We ran r2SCAN on the (001) surface of TiV2N (space group P4/nmm) (remark: on (001), O next to Ti, H to N) and found that its dissociative chemisorption energy of H2O with fragments on neighbouring sites at the r²SCAN level is -0.42 eV.
We ran vdW-DF3-opt2 on rhombohedral As2SeTe2 (space group R-3m, no. 166) and found that its volume is 26.5 Å³ per atom.
When the (011) surface of Ca6Pd5 (space group Immm) is calculated with r2SCAN, the work function Φ is 2.69 eV.
We ran an estimate of Ce³⁺'s light (r²SCAN+U ΔSCF and a learned potential's force constants) on SrLaGa3O7 (space group Cmm2) and found that its estimated Stokes shift for trivalent cerium is 0.31 eV and its predicted full width at half maximum of each of the two Ce³⁺ emission sub-bands at 300 K is 227 meV.
We ran r²SCAN+rVV10 on orthorhombic As4Ba3Bi (space group Immm, no. 71) and found that its volume is 33.3 Å³ per atom.
We ran r²SCAN, without spin-orbit coupling, over all directions on trigonal InS3Si (space group P-31m, no. 162) and found that its average electron effective mass is 0.26 m0.
We ran r2SCAN on Sc in dilute solid solution in orthorhombic CoRu (space group Pmma, no. 51) and found that its Sc solution enthalpy is -0.71 eV, its heat of solution of scandium at its solubility limit is 0.50 eV and its volume change per Sc solute atom is 5.0 Å^3.
When rhombohedral RhS3Si (space group R-3, no. 148) is calculated with r²SCAN+rVV10, the G-modulus is 27 GPa and the Young's modulus E is 69 GPa.
We ran r2SCAN on tetragonal Nb5O9Ra2 (space group P4/mmm, no. 123) and found that its G-modulus is 115 GPa and its Young's modulus E is 288 GPa.
We ran r2SCAN on CrB-type CaSi and found that its volume is 23.6 Å³ per atom. Experiment gives it a volume of 24.22 Å³/atom (diffraction).
We ran r2SCAN on pyrochlore Ir2Nd2O7(110) surface and found that its surface energy is 1.49 J/m2.
When SrSc17B36 (space group R-3m) is calculated with r2SCAN, the ΔE_f is -0.81 eV per atom.
When tetragonal Be8FeGe3P16Si4 (space group I-4, no. 82) is calculated with HSE06, the calculated electronic band gap is 0.00 eV.
We ran r2SCAN on triclinic Mg4O16TaTi5(010) surface (space group P1, no. 1) (remark: may be polar) and found that its surface energy is 1.39 J/m2.
When tetragonal Pt2Si(101) surface (space group I4/mmm, no. 139) is calculated with r2SCAN (remark: on (101), with the saddle 0.02 eV below the gas), the H2S dissociation barrier starting from the gas-phase molecule at the r2SCAN level is 0.00 eV.
We ran HSE06 on LaBiSe3 (space group Pnma) and found that its calculated lowest direct bandgap is 1.74 eV and its calculated E_gap with SO coupling is 1.12 eV.
We ran HSE06 on orthorhombic MoSeTe (space group Pnma, no. 62) and found that its calculated electronic band gap is 1.35 eV.
When monoclinic Bi2CaMn2 (space group P2_1/m, no. 11) is calculated with r²SCAN+rVV10, the electron DOS mass is 1.68 m0, the m*_DOS,h is 1.57 m0, the minimum CB to CB+1 separation ΔE_min around the CBM is 0.05 eV, the electron effective mass in the lightest direction is 0.46 m0, the maximum directional electron effective mass is 3.15 m0 and the magnitude of the exchange splitting of the conduction band edge is 0.00 eV.
We ran r²SCAN (on a learned potential's structures, which DFT didn't relax again where its forces were small, with any size correction from that potential's own relaxations) on orthorhombic O7Sr3Zr2 (space group Ccce, no. 68) and found that its activation energy for oxygen migration by the vacancy mechanism along the most favourable path is 0.64 eV.
When orthorhombic Cr7Ho8MoO32 (space group I222, no. 23) is calculated with r2SCAN, the ΔE_f is -2.88 eV per atom.
When cubic O7Si2Sm2 (space group Fd-3m, no. 227) is calculated with r2SCAN, the density ρ is 6.66 g/cm3 and the signed distance to the hull of all other phases (positive above) is 247 meV atom⁻¹. When O7Si2Sm2 (type A (tetragonal), P41) is measured, the density is 5.67 g/cm³ (293 K, pyknometer).
We ran G0W0 with spin-orbit coupling on orthorhombic NaNbO3 (space group Pna2_1, no. 33) and found that its calculated electronic band gap is 4.13 eV. Experimentally, NaNbO3 (Pbcm) has an optical gap of 3.5 eV (at an unstated temperature, by electron energy-loss spectroscopy, on a polycrystal).
When orthorhombic Bi2Zr(110) surface (space group Pnnm, no. 58) is calculated with r2SCAN, the work function Φ is 4.42 eV.
When rhombohedral MnO56Si8V15 (space group R3, no. 146) is calculated with r2SCAN, the volume is 13.4 Å³ per atom.